First-principles data

| formula | space group | case | theory | remark | result | expt. |
|---|---|---|---|---|---|---|
| Na3GeTe3 | P21/c | (100) surface, ending in Na over Te, from the bulk band edges | r2SCAN+rVV10 | - | ionization potential (IP) 4.46 eV | - |
| Cu2FeSnS4 | I-42m | (101) surface, ending in half a plane of Sn over S, from the bulk band edges | HSE | - | electron affinity 4.40 eV | - |
| Zn$_{3}$Se$_{2}$S | Cc | V$_{S}$ | r2SCAN with HSE06 band edges | - | ZPL (e⁻ capture at q = +1) 1.76 eV; reorganization energy for electron capture by the q = +1 defect 1.24 eV; average phonon energy for electron capture in charge state +1 12 meV; Huang–Rhys factor (lower bound) for electron capture in the +1 charge state 108.2; classical barrier height E$_{b}$ for radiationless electron capture at defect charge +1 0.05 eV | - |
| LaY7O12 | C2/c | interstitial Y, in the growth that favours it most | r2SCAN with HSE06 band edges | further charges may be stable | defect formation enthalpy with the Fermi energy at midgap 0.21 eV | - |
| Ca3AlSb3 | Pnma | (101) surface, ending in half a plane of Ca2Sb2 over Ca, from the bulk band edges | r2SCAN+rVV10 | - | electron affinity 2.67 eV | - |
| Ag2GeO3 | P212121 | (011) surface, ending in half a plane of Ag over Ag | r²SCAN | - | surface relaxation Δz of the outer Ag atoms (relative to the slab center, outward positive) -0.71 angstrom | - |
| Sr$_{2}$WO$_{5}$(11$\bar{2}$) | C2/c | outermost layer O, subsurface 2 O, 2 O and 2 Sr, from the bulk band edges | HSE | - | electron affinity 2.98 eV | - |
| Ba$_{2}$B$_{2}$O$_{5}$(001) | P2$_{1}$/c | outermost layer half a layer of O, subsurface BO, B, BaO$_{2}$, Ba, O, O, Ba, BaO$_{2}$, B, BO, 2 O and BO, from the bulk band edges | HSE | - | electron affinity 0.30 eV | - |
| CdZnS2 | P-4m2 | N on S's site | r2SCAN with HSE06 band edges | - | ε(0/−) − E$_{v}$ 0.69 eV; E$_{c}$ − ε(0/−) 1.85 eV | - |
| CeHf7O16 | P-1 | (100) surface, ending in O over O and 2 O | r²SCAN | - | surface relaxation Δz of the outer O atoms (relative to the slab center, outward positive) -0.05 angstrom | - |
| Bi2CuO4 | P4/ncc | neutral O vacancy, O-rich | r²SCAN | - | formation enthalpy 3.27 eV | - |
| YBiO$_{4}$ | P2/c | N$_{O}$, 4g site at (0.25, 0.45, 0.98) | HSE | further charges may be stable | ε(0/−) − E$_{v}$ 2.01 eV; E$_{c}$ − ε(0/−) 0.15 eV | - |
| Si | - | Te$_{Si}$–C$_{i}$ center | HSE | the host may rearrange around Te_Si–C_i(+1) | ε(2+/+) − E$_{v}$ 0.37 eV; E$_{c}$ − ε(2+/+) 0.78 eV | - |
| HgBeSe$_{2}$ | Pna2$_{1}$ | Hg$_{i}$ | r2SCAN with HSE06 band edges | - | number of unpaired electrons (q = +2) 0.00; number of unpaired electrons (q = +1) 1; number of unpaired electrons (q = 0) 0.00; number of unpaired electrons (q = -1) 1 | - |
| ScInO$_{3}$ | R$\bar{3}$ | V$_{In}$ | r2SCAN with HSE06 band edges | further charges may be stable | ZPL (e⁻ capture at q = -2) 2.97 eV; reorganization energy for electron capture by the q = -2 defect 1.25 eV; average phonon energy for electron capture in charge state -2 56 meV; Huang–Rhys factor (lower bound) for electron capture in the -2 charge state 22.1; classical barrier height E$_{b}$ for radiationless electron capture at defect charge -2 0.60 eV; vertical emission energy for radiative electron capture by the -2 state 1.73 eV | - |
| ZnSi$_{0.625}$Sn$_{0.375}$P$_{2}$ | I$\bar{4}$2d | configurationally random alloy | r²SCAN | - | alloy formation energy relative to the end members 16.3 meV per atom; regular solution parameter Ω 0.279 eV per shared site; theoretical density 3.88 g cm⁻³; departure of the cell volume from Vegard's law (positive if larger) 0.0 % | - |
| MgSeO$_{4}$ | Pnma | Cu$_{Mg}$ | r2SCAN with HSE06 band edges | - | ZPL position for hole capture by a center of charge -1 4.16 eV; Franck–Condon shift for hole capture at charge -1 0.71 eV; mean phonon energy ħω for hole capture at q = -1 75 meV; Huang–Rhys factor (lower bound) for hole capture in the -1 charge state 9.5; crossing-point barrier for nonradiative multiphonon hole capture by the center in charge state -1 4.18 eV; luminescence band maximum for radiative capture of a hole by the defect with charge -1 3.45 eV | - |
| zinc-blende InP | F-43m | Sr on In's site | r2SCAN+rVV10 with HSE06 band edges | - | ε(0/−) − E$_{v}$ 0.47 eV; E$_{c}$ − ε(0/−) 0.95 eV | - |
| β-Ga2O3 | C2/m | Si on Ga's site next to Si on Ga's site | HSE | - | E$_{b}$ (Fermi level at the host's own trapped hole's level, positive if bound) -0.30 eV; E$_{b}$ (Fermi level in the middle of the gap, positive if bound) -0.30 eV; E$_{b}$ (Fermi level at the conduction band minimum, positive if bound) -0.30 eV; E$_{b}$ (neutral defects, positive if bound) -0.30 eV | - |
| Cd(HSO$_{4}$)$_{2}$ | P2$_{1}$/c | - | HSE | - | calculated electronic band gap of a single layer 6.50 eV | - |
| Zn$_{2}$(TeO$_{3}$)Cl$_{2}$ | Pccn | - | r2SCAN+rVV10 | - | monolayer thickness between outermost atomic centers 6.15 angstrom; interlayer d-spacing of the bulk 7.68 angstrom; closest atomic contact between neighboring layers 3.12 angstrom | - |
| Ga$_{5}$P$_{3}$Se$_{3}$ | Pmm2 | V$_{P}$, 1c site (0.5, 0, 0.75) | r2SCAN with HSE06 band edges | further charges may be stable | ε(0/−) − E$_{v}$ 0.36 eV; E$_{c}$ − ε(0/−) 1.23 eV; ε(−/2−) − E$_{v}$ 1.46 eV; E$_{c}$ − ε(−/2−) 0.13 eV; ε(2−/3−) − E$_{v}$ 1.49 eV; E$_{c}$ − ε(2−/3−) 0.11 eV | - |
| CaZn$_{2}$Ge$_{2}$(101) | I4/mmm | outermost layer Ca, subsurface Zn | r²SCAN | - | work function 2.66 eV | - |
| CaSn$_{2}$F$_{6}$ | P$\bar{1}$ | La$_{Ca}$ | r2SCAN+rVV10 with HSE06 band edges | - | PL FWHM (300 K, hole capture, initial charge 0) 0.64 eV | - |
| Cu$_{2}$GaAlTe$_{4}$(101) | I$\bar{4}$ | outermost layer Te, subsurface Ga, from the bulk band edges | HSE | - | ionization potential (IP) 5.27 eV | - |
| marcasite FeS2 | Pnnm | - | r²SCAN | - | volume 13.5 A^3/atom | volume = 13.61 Å³/atom (diffraction) |
| KGdW$_{2}$O$_{8}$(11$\bar{2}$) | C2/c | outermost layer 2 O, subsurface O | r²SCAN | - | surface relaxation Δz of the outer O atoms (relative to the slab center, outward positive) -0.07 angstrom | - |
| Sr$_{5}$Bi$_{3}$ | P6$_{3}$/mcm | V$_{Sr}^{×}$, Wyckoff 4d, x = 1/3, y = 2/3, z = 0, strontium-rich growth | r2SCAN+rVV10 | - | defect formation energy (no ionic relaxation) 2.61 eV; change in total magnetic moment -1.8 μB | - |
| GaN | - | W migration by the interstitial mechanism, wurtzite, charge +3, unpaired electrons: 1 | HSE | this method missed its lab check | activation energy for migration in the (0 0 1) plane 1.45 eV | - |
| YScO$_{2}$Se | P2$_{1}$/m | O$_{Se}$ | r2SCAN with HSE06 band edges | - | PL FWHM (300 K, hole capture, initial charge -1) 0.48 eV | - |
| ternary skutterudite Ge$_{3}$Ir$_{2}$S$_{3}$ | - | F$_{S}$, 18f site at (0.03, 0.19, 0.83), most favorable growth conditions for the defect | r2SCAN with HSE06 band edges | further charges may be stable | defect formation enthalpy with the Fermi energy at midgap 1.89 eV | - |
| CaPd$_{2}$As$_{2}$(101) | I4/mmm | outermost layer half a layer of Ca, subsurface Pd | r²SCAN | - | surface relaxation Δz of the outer Ca atoms (relative to the slab center, outward positive) -0.44 angstrom | - |